Computed values

* BaSrGe in F-43m, No. 216, at the lattice parameters of BaSrSi: DFT-HSE06 mean NN distance 3.393 angstrom, mean Ge-site bond distance (CN = 8) 3.393 angstrom
* Li2PdO2 in Immm, No. 71: DFT-r2SCAN theoretical density 4.909 g cm⁻³, mean NN distance 1.950 angstrom, lattice parameter a 2.991 angstrom, unit-cell parameter b 3.742 angstrom, cell length c 9.205 angstrom, mean Pd-site bond distance (CN = 4) 2.041 angstrom; vs measured: density 4.85 g/cm³ (Li2CuO2 type, single crystal, X-ray density, single-crystal X-ray diffraction), a = 2.975, b = 3.74, c = 9.354 Å (diffraction, on the paper's own axes)
* open-framework Si (Si24) in Cmcm, No. 63, strained +3.38% in shear between [010] and [001]: DFT-PBEsol (remark: without LO-TO splitting) highest Γ-point phonon frequency 527 cm^-1; vs measured: unstrained Si (diamond, Fd-3m): highest zone-centre phonon 520.2 cm⁻¹ (single crystal, 298 K, Raman scattering)
* PdInO2 in R-3m, No. 166: DFT-r2SCAN E_f -1.2 eV/atom
* GeSbSe3 in R-3, No. 148, uniaxially strained by +0.5% along [1-100]: HSE06+D3(BJ) average volume per atom 25 Å^3/atom
* BaHfSb2O8 in P-3m1, No. 164: PBEsol+D3(BJ) (remark: doubtful) direction-averaged hole mass mh (harmonic mean) 2.733 m0
* Rb2LiYI6 in Fm-3m, No. 225, at the lattice parameters of Cs2LiYI6: DFT-HSE06 (remark: without LO-TO splitting) highest Γ-point phonon frequency 182 cm^-1
* CdBe7S5Se3 in P3m1, No. 156: PET-OMat-S+D3(BJ) (machine-learned potential) lowest Γ-point phonon frequency excluding acoustic modes (imaginary reported as negative) 35.75 cm^-1
* ordered CdSe0.75Te0.25 in Pmm2, No. 25: DFT-r2SCAN E_f -0.7 eV/atom
* Au in Fm-3m, +1.5% uniaxial strain along [001]: DFT-r2SCAN (remark: doubtful: the k-mesh, or the interpolation on it, may be too coarse) average volume per atom 18 Å^3/atom; vs measured: unstrained Au (Fm-3m): volume 16.88 Å³/atom (293 K, diffraction)
* SrPb5Te6 in C2/m, No. 12: PET-OMat-S (machine-learned potential) average volume per atom 36 Å^3/atom
* PdCu2Ag in P4/mmm, No. 123, at the lattice parameters of PdCu2In: DFT-HSE06 Fermi velocity averaged over the Fermi surface 11.39 10⁵ m/s
* ZrTiSi in I4/mmm, No. 139: OFR2 E_f -0.8 eV/atom
* ordered Mg0.5Zn0.5O in P4/nmm, No. 129, at 1.5 GPa: DFT-r2SCAN average lattice thermal conductivity at room temperature 15.95 W/(m K), phonon thermal conductivity perpendicular to the c-axis at room temperature 17.49 W/(m K), κph ∥ c at room temperature 12.86 W/(m K), average lattice thermal conductivity of the isotopically pure crystal at room temperature 16.27 W/(m K)
* Ti2Si in I4/mcm, No. 140: rSCAN (remark: doubtful: it includes the strain energy of another functional's geometry) energy relative to the P-62m phase 5.89 meV/atom
* ScInS2 in P63/mmc, -4.5% biaxial strain in the (0001) plane, other dimensions held: DFT-HSE06 strain energy per atom 38.11 meV/atom, average in-plane stress (tensile positive) -6.586 GPa
* Cs2YbCl4 in I4/mmm, No. 139, biaxial ε∥ = +0.75%, (001) plane: DFT-PBEsol (remark: without LO-TO splitting) highest Γ-point phonon frequency 239 cm^-1
* MnNi3Ga2 in P-3m1, No. 164, biaxial ε∥ = -1.5%, (0001) plane: DFT-HSE06 (remark: doubtful) strain energy per atom 4.969 meV/atom, average in-plane stress (tensile positive) -4.906 GPa
* ordered Ga0.4Al0.6As in I-4m2, No. 119: DFT-r2SCAN average volume per atom 23 Å^3/atom
* ordered PtSi1.25Ge0.75 in P-43m, No. 215: DFT-HSE06 D(E) averaged from about 0.4 eV below to about 0.4 eV above EF 0.274 states/eV per atom, max. Γ phonon freq. (computed cell) 370.4 cm^-1, ΔE_mix vs. Fm-3m PtSi2 and Fm-3m PtGe2 26.14 meV/atom
* MgZrIn6 in P4/mmm, No. 123: DFT-HSE06 D(E) averaged from about 0.2 eV below to about 0.2 eV above EF 0.444 states/eV per atom
* Pb2H2O2ClBr in P3m1: r2SCAN+rVV10 (remark: doubtful: it includes the strain energy of another functional's geometry) E_f -1.3 eV/atom
* TlLiMg3O4 in Cm, No. 8: DFT-PBEsol (remark: without LO-TO splitting) highest Γ-point phonon frequency 616 cm^-1
* tetragonal SrCuO2: DFT (LDA) average volume per atom 12 Å^3/atom